First-principles data

At the PBEsol level, MoW₂O₉ in Cmmm (uniaxial strain ∥ [010]: +2.4%) shows an a-axis length of 7.371 Å, a unit cell dimension b of 13.10 Å, a unit cell dimension c of 3.798 Å, a calculated density of 5.500 g cm⁻³, a mean nearest-neighbor separation of 1.907 Å and a smallest first-neighbour distance of tungsten of 1.899 Å.
According to r2SCAN, SrLuCuS3 in Cmcm (+1.5% biaxial strain in the (001) plane) has an a-axis length of 3.952 Å, a unit cell dimension b of 13.17 Å, a unit cell dimension c of 9.948 Å, a calculated density of 5.417 g cm⁻³, a mean nearest-neighbor separation of 2.503 Å and a smallest first-neighbour distance of strontium of 3.016 Å. When SrLuCuS3 (Cmcm) is measured, a = 3.911, b = 12.95, c = 10.021 Å (powder XRD, on the paper's own axes).
At the PBE+U level, Ba3MgV2O9 in P-3m1 shows an a-axis length of 5.676 Å and a unit cell dimension c of 6.968 Å.
At the PBE level, ZnZrP in P-62m (uniaxial strain ∥ [0001]: +1.2%) shows an a-axis length of 6.714 Å, a unit cell dimension c of 3.747 Å, a calculated density of 6.388 g cm⁻³, a mean nearest-neighbor separation of 2.546 Å, a smallest first-neighbour distance of zinc of 2.515 Å and a longest center-to-vertex distance in the Zn coordination polyhedron of 2.566 Å.
According to PBE, Ga₄B₃P₇ in Cm (uniaxial strain ∥ [001]: +1.5%) has an a-axis length of 15.85 Å, a unit cell dimension b of 3.558 Å, a unit cell dimension c of 8.961 Å, a calculated density of 3.765 g cm⁻³, a mean nearest-neighbor separation of 2.120 Å and a smallest first-neighbour distance of gallium of 2.290 Å.
At the PBE level, B2 CoFe in Pm-3m shows an a-axis length of 2.841 Å, a calculated density of 8.308 g cm⁻³, a mean nearest-neighbor separation of 2.461 Å, a smallest first-neighbour distance of cobalt of 2.461 Å and a longest center-to-vertex distance in the Co coordination polyhedron of 2.461 Å. When it is measured, a = 2.857 Å (CsCl type) and the density is 8.2 g/cm³ (wairauite).
According to PBE, Co₃Ir₃MoTi in Pm has an a-axis length of 5.331 Å, a unit cell dimension b of 4.263 Å, a unit cell dimension c of 5.338 Å, a calculated density of 14.14 g cm⁻³, a mean nearest-neighbor separation of 2.589 Å and a β (conventional cell) of 119.7 °.
At the r2SCAN level, PdPtTe₄ in P2₁/c (uniaxial strain ∥ [001]: -2.4%) shows an a-axis length of 6.733 Å, a unit cell dimension b of 6.722 Å, a unit cell dimension c of 6.483 Å, a calculated density of 9.190 g cm⁻³, a mean nearest-neighbor separation of 2.709 Å and a smallest first-neighbour distance of tellurium of 2.704 Å.
According to PBEsol, Ti₃SrBa₂O₉ in Cmmm (-2% equibiaxial strain in (001)) has an a-axis length of 5.474 Å, a unit cell dimension b of 16.40 Å, a unit cell dimension c of 4.002 Å, a calculated density of 6.006 g cm⁻³, a mean nearest-neighbor separation of 2.101 Å and a smallest first-neighbour distance of barium of 2.735 Å.
At the PBEsol level, ZnMgO₂ in Pmn2₁ shows an a-axis length of 3.265 Å, a unit cell dimension b of 5.468 Å, a unit cell dimension c of 5.532 Å, a calculated density of 4.091 g cm⁻³ and a mean nearest-neighbor separation of 1.946 Å.
According to PBE+D3(BJ), MoW₃S₈ in Imm2 has an a-axis length of 3.153 Å, a unit cell dimension b of 24.25 Å, a unit cell dimension c of 5.462 Å, a calculated density of 7.187 g cm⁻³, a mean nearest-neighbor separation of 2.405 Å and a smallest first-neighbour distance of molybdenum of 2.402 Å.
According to PBEsol, OsTl₂Cl₃Br₃ in Fmm2 (+1.2% equibiaxial strain in (001)) has an a-axis length of 9.721 Å, a unit cell dimension b of 10.18 Å, a unit cell dimension c of 9.800 Å, a calculated density of 6.474 g cm⁻³, a mean nearest-neighbor separation of 2.615 Å and a smallest first-neighbour distance of osmium of 2.310 Å.
According to PBE, MoNbO₅ in Amm2 has an a-axis length of 3.822 Å, a unit cell dimension b of 3.844 Å, a unit cell dimension c of 13.11 Å, a calculated density of 4.636 g cm⁻³, a mean nearest-neighbor separation of 1.905 Å and a smallest first-neighbour distance of oxygen of 1.817 Å.
According to PBE, Rb₂ClBr in P4/mmm (+1.5% equibiaxial strain in (001)) has an a-axis length of 4.160 Å, a unit cell dimension c of 8.175 Å, a calculated density of 3.361 g cm⁻³, a mean nearest-neighbor separation of 3.563 Å, a smallest first-neighbour distance of chlorine of 3.544 Å and a longest center-to-vertex distance in the Cl coordination polyhedron of 3.544 Å.
According to r2SCAN, Sc3AlN4 in Pmmm (-0.75% biaxial strain in the (100) plane) has an a-axis length of 3.117 Å, a unit cell dimension b of 4.418 Å, a unit cell dimension c of 6.166 Å, a calculated density of 4.261 g cm⁻³, a mean nearest-neighbor separation of 2.160 Å and a smallest first-neighbour distance of nitrogen of 2.121 Å.
According to PBE+D3(BJ), Bi₂SnS₆ in R3 (-1% equibiaxial strain in (0001)) has an a-axis length of 6.369 Å, a unit cell dimension c of 19.15 Å, a calculated density of 5.399 g cm⁻³, a mean nearest-neighbor separation of 2.613 Å, a smallest first-neighbour distance of sulfur of 2.528 Å and a longest center-to-vertex distance in the S coordination polyhedron of 2.820 Å.
At the PBE+D3(BJ) level, MoTiSe₄ in P-6m2 (uniaxial strain ∥ [0001]: +0.75%) shows an a-axis length of 3.353 Å, a unit cell dimension c of 12.60 Å, a calculated density of 6.223 g cm⁻³, a mean nearest-neighbor separation of 2.540 Å, a smallest first-neighbour distance of molybdenum of 2.542 Å and a longest center-to-vertex distance in the Mo coordination polyhedron of 2.542 Å.
According to rVV10, Ge₂SeCTe₅ in P3m1 has an a-axis length of 4.064 Å, a unit cell dimension c of 16.98 Å, a calculated density of 5.977 g cm⁻³ and a mean nearest-neighbor separation of 2.794 Å.
At the PBEsol level, PdPtSi₂ in Pmn2₁ (+1.6% equibiaxial strain in (100)) shows an a-axis length of 3.466 Å, a unit cell dimension b of 5.650 Å, a unit cell dimension c of 6.103 Å, a calculated density of 9.938 g cm⁻³, a mean nearest-neighbor separation of 2.442 Å and a smallest first-neighbour distance of silicon of 2.435 Å.
At the r2SCAN+D3(BJ) level, CuBr₂ in C2/m shows an a-axis length of 7.177 Å, a unit cell dimension b of 3.459 Å, a unit cell dimension c of 6.813 Å, a calculated density of 5.027 g cm⁻³, a mean nearest-neighbor separation of 2.408 Å and a β (conventional cell) of 119.3 °. Experimentally, it has a = 7.2, b = 3.5, c = 7 Å (monoclinic layered, quasi-1D chains, 298 K, powder XRD, on the paper's own axes) and a density of 4.71 g/cm³ (293 K).
According to r2SCAN, SnGeSi2O8 in P3 (at 4 GPa) has an a-axis length of 5.004 Å, a unit cell dimension c of 9.164 Å, a calculated density of 3.138 g cm⁻³ and a mean nearest-neighbor separation of 1.667 Å.
According to PBE, V₃ZrTm₂Ge₆ in Immm has an a-axis length of 5.465 Å, a unit cell dimension b of 8.380 Å and a unit cell dimension c of 18.53 Å.
At the PBE level, Co2Si in Fm-3m (spins ferromagnetic) shows an a-axis length of 5.271 Å, a calculated density of 6.620 g cm⁻³ and a mean nearest-neighbor separation of 2.282 Å. Experimentally, Co2Si (C37, Pnma) has a density of 7.28 g/cm³.
According to PBE, MoZrN₂ in R-3m has an a-axis length of 3.195 Å, a unit cell dimension c of 15.03 Å, a calculated density of 8.073 g cm⁻³ and a mean nearest-neighbor separation of 2.226 Å.
At the PBE level, WSiC₂ in P3m1 (-3% equibiaxial strain in (0001)) shows an a-axis length of 3.011 Å, a unit cell dimension c of 11.34 Å, a calculated density of 8.800 g cm⁻³, a mean nearest-neighbor separation of 1.913 Å, a smallest first-neighbour distance of silicon of 1.848 Å and a longest center-to-vertex distance in the Si coordination polyhedron of 1.925 Å.
According to PBEsol, MoTiZrSi₆ in P2 has an a-axis length of 4.755 Å, a unit cell dimension b of 6.577 Å, a unit cell dimension c of 4.757 Å, a calculated density of 5.172 g cm⁻³, a mean nearest-neighbor separation of 2.550 Å and a β (conventional cell) of 119.4 °.
According to PBEsol, TiSnPb₂O₆ in Pmm2 has an a-axis length of 3.995 Å, a unit cell dimension b of 7.928 Å, a unit cell dimension c of 4.150 Å, a calculated density of 8.554 g cm⁻³, a mean nearest-neighbor separation of 2.046 Å and a shortest Pb nearest-neighbor distance of 2.497 Å.
According to PBEsol, rhombohedral GaLaO₃ (+1.5% equibiaxial strain in (0001)) has an a-axis length of 5.609 Å, a unit cell dimension c of 13.14 Å, a calculated density of 7.140 g cm⁻³, a mean nearest-neighbor separation of 2.078 Å, a smallest first-neighbour distance of gallium of 1.994 Å and a longest center-to-vertex distance in the Ga coordination polyhedron of 1.994 Å. When unstrained GaLaO3 (high-temperature, LaAlO3 type, R-3c) is measured, a = 5.579, c = 13.54 Å (high-temperature phase, hexagonal axes). When unstrained GaLaO3 (perovskite, Pnma) is measured, the density is 7.208 g/cm³ (from unit-cell volume).
According to PBE, Fe₂SrGe₂ in Pmmn has an a-axis length of 4.269 Å, a unit cell dimension b of 4.285 Å and a unit cell dimension c of 10.06 Å.
According to PBE, Cu₅In₃O₄ in C2/m has an a-axis length of 7.934 Å, a unit cell dimension b of 5.967 Å, a unit cell dimension c of 9.111 Å, a calculated density of 5.671 g cm⁻³, a mean nearest-neighbor separation of 2.002 Å and a β (conventional cell) of 99.58 °.
According to PBEsol, InGaPSb in R3m (+1.5% biaxial strain in the (0001) plane) has an a-axis length of 4.303 Å, a unit cell dimension c of 20.58 Å, a calculated density of 5.092 g cm⁻³, a mean nearest-neighbor separation of 2.490 Å, a smallest first-neighbour distance of gallium of 2.358 Å and a longest center-to-vertex distance in the Ga coordination polyhedron of 2.641 Å.
According to PBEsol, spinel Cr₂CdO₄ (ferromagnetic) has an a-axis length of 8.589 Å, a calculated density of 5.879 g cm⁻³ and a mean nearest-neighbor separation of 2.017 Å. In experiments on Cr2CdO4 (spinel, Fd-3m), a = 8.567 Å and the density is 5.89 g/cm³ (X-ray density).